How well do first-principles methods describe K3MoO3(PO4) (C2/m)?

Volume: calculated: r2SCAN 15.37 Å³/atom | expt.: 15.26 Å³/atom (293 K, diffraction)